Computed values

Mn3Co5NiGe3 (space group No. 44) by r2SCAN → E_form -0.29 eV atom⁻¹
Ta5Ir2B13 (space group No. 187) by PBE → E_form -0.52 eV atom⁻¹
Rb3Mn2Br7 (space group No. 139) by r2SCAN → E_form -1.63 eV atom⁻¹
ordered Sr0.5Ca0.5F2 (space group No. 166) by r2SCAN → E_form -4.23 eV atom⁻¹
Tl2HgI4 (space group Ama2) by r²SCAN+rVV10 → E_form -0.56 eV atom⁻¹
Cu3Mn2O6 (space group No. 2) by r²SCAN+rVV10 → E_form -1.37 eV atom⁻¹
Fe2GeN3 (space group No. 20) by r2SCAN → E_form -0.12 eV atom⁻¹
rock-salt caesium fluoride (space group No. 225) by r²SCANh → E_form -2.87 eV atom⁻¹; vs experiment: formation enthalpy -545.1 kJ/mol (298 K, thermochemical tables)